Simulation summary

Calculations on Sc3InAl2N6 (P3m1) (at 4 GPa) with PET-OMAD-S (machine-learned potential) yield a lowest zone-center optical phonon frequency (negative if imaginary) of 92.84 cm^-1.
Calculations on WMoN2 (C2/m, no. 12) ([010] axis strained uniaxially by +2.4%) with PBEsol yield an average volume per atom of 10.0 Å^3/atom.
With SCAN, we obtain for In2GaAlP4 (R3m, no. 160) (keeping the In2GaAlAs4 lattice) a computed smallest direct gap of 0.723 eV.
As measured, CuBr (F-43m) has a volume of 23.03 Å³/atom (diffraction). Calculations on CuBr (P6_3/mmc, no. 194) with PET-MAD-S 1.6+D3(BJ) (machine-learned potential) yield an average volume per atom of 21.3 Å^3/atom.
With PBE+D3(BJ), we obtain for Ga2AlAs3 (P3m1, no. 156) a computed band gap of 0.75 eV.
As measured, unstrained GaSb (sphalerite, F-43m) has a Debye temperature of 267 K (298 K). Calculations on GaSb (F-43m, no. 216) (keeping the InSb lattice) with PW91 yield a longitudinal wave velocity of the polycrystalline aggregate of 3.103 km/s, an isotropic aggregate V_S of 2.152 km/s and a Debye characteristic temperature from elastic data of 210.7 K.
Calculations on KO3Br (R3m, no. 160) (-2% (0001) biaxial strain) with GLLB-SC yield a computed smallest direct gap of 6.071 eV.
Calculations on BaSrHfZrO6 (Pmmm, no. 47) (sheared by +1.5% between the [001] and [010] axes) with PBE (remark: doubtful: the cells may differ in a second way, such as a distortion that only some of them made, so their differences needn't come from the stated change) yield a m_h* (harmonic average over directions) of 1.189 m₀.
With LDA, we obtain for Pb3SnTi2O9 (Cmmm) an electron effective mass of 1.10 m₀.
Calculations on HfNbO4 (Pc, no. 7) with PBEsol yield a density ρ of 8.729 g/cm³, an avg. NN distance r_NN of 2.054 Å, a unit cell dimension a of 4.961 Å, a b of 5.145 Å, a lattice parameter c of 5.000 Å and a conventional unit-cell parameter β of 90.68 °.
Calculations on Ni3Pd (Fm-3m, no. 225) (at 5 GPa) with PBEsol yield a density of states within about 0.2 eV of the Fermi energy of 1.597 states/eV per atom, a mean carrier speed at the Fermi energy of 2.430 10⁵ m/s, a spin polarization near the Fermi level of -50.90 % and a largest local magnetic moment (spin contribution) of 0.602 μB.
Calculations on Ag2AuIn3Sn2 (Pm, no. 6) with PBE yield an average Au-site bond length (7 nearest neighbors) of 2.876 Å.
Calculations on MgGeSi2O6 (R3) with PBE yield a m_h* (harmonic average over directions) of 1.706 m₀.
With PBEsol, we obtain for tetragonal YOCl (P4/nmm) (+1.5% biaxial strain in the (110) plane) a computed smallest direct gap of 4.933 eV.
With PBEsol, we obtain for Hf2ZrVN4 (Pmm2, no. 25) (remark: doubtful) a computed band gap of 0.00 eV.
Calculations on GeTiCSn (P3m1, no. 156) (keeping the GeSiCSn lattice) with PBE yield a mean carrier speed at the Fermi energy of 1.890 10⁵ m/s.
Calculations on rutile GeO2 (P4_2/mnm, no. 136) (+1% equibiaxial strain in (001), other strain components zero) with PBEsol yield a m_h* (harmonic average over directions) of 1.292 m₀, an energy relative to the unstrained structure of 2.236 meV atom⁻¹ and a ⟨σ_∥⟩ (tension positive) of 4.302 GPa.
With PET-OMat-S (machine-learned potential), we obtain for HfPtSi (F-43m) a longitudinal wave velocity of the polycrystalline aggregate of 4.847 km/s, an isotropic aggregate V_S of 2.510 km/s and a Debye characteristic temperature from elastic data of 314.4 K.
Calculations on LiCo6N4 (P-6m2) with PBE yield a net spin moment of 0.29 μB per atom.
With LDA, we obtain for Cd2SSe (P3m1, no. 156) a formation energy of -0.59 eV/atom.
Calculations on MgZnHf2O6 (R3) with r2SCAN+rVV10 yield a bulk modulus B_0 of 171 GPa.
With LAK, we obtain for CaRh2 (Fd-3m) a density of states within about 0.2 eV of the Fermi energy of 0.986 states/eV per atom.
With PBE, we obtain for TiPtPd2Ge2 (P2/m, no. 10) an average Ti-site bond length (11 nearest neighbors) of 2.814 Å.
With PBE, we obtain for RuMoSi4 (Cmme) a density ρ of 6.347 g/cm³, an avg. NN distance r_NN of 2.515 Å, a unit cell dimension a of 4.531 Å, a b of 7.770 Å, a lattice parameter c of 9.194 Å and an average Ru-site bond length (10 nearest neighbors) of 2.620 Å.
With LDA, we obtain for Pt2Si (P63/mmc) (at 3 GPa) a density of states within about 0.2 eV of the Fermi energy of 0.402 states/eV per atom.
With TPSS, we obtain for MnZnO2 (P3m1, no. 156) (remark: not the ground state) a density of states within about 0.2 eV of the Fermi energy of 0.098 states/eV per atom, a spin polarization near the Fermi level of 78.12 % and a largest local magnetic moment (spin contribution) of 4.404 μB.
With PBE, we obtain for GeSi4 (Cm) (+1% biaxial strain in the (100) plane) an energy relative to the unstrained structure of 2.415 meV atom⁻¹ and a ⟨σ_∥⟩ (tension positive) of 1.821 GPa.
With PET-OMAD-S (machine-learned potential), we obtain for hexagonal close-packed Ru (+1.5% (10-10) biaxial strain) (remark: without LO-TO splitting) a highest-frequency Γ mode without LO–TO splitting of 230 cm^-1.
With PBEsol, we obtain for MgCd3S2Se2 (P3m1) a computed band gap of 0.85 eV.
With r2SCAN, we obtain for a sheet of H2CdO2 (-2% biaxial strain in its plane) a computed smallest direct gap of 2.858 eV.
Calculations on KLaHf2O6 (P4/mmm, no. 123) with HSE06@PBE yield a computed smallest direct gap of 5.481 eV.
With PBE+D3(BJ), we obtain for α-TiNBr (Pmmn, no. 59) (-0.75% (001) biaxial strain) (remark: doubtful) an electron effective mass of 0.31 m₀.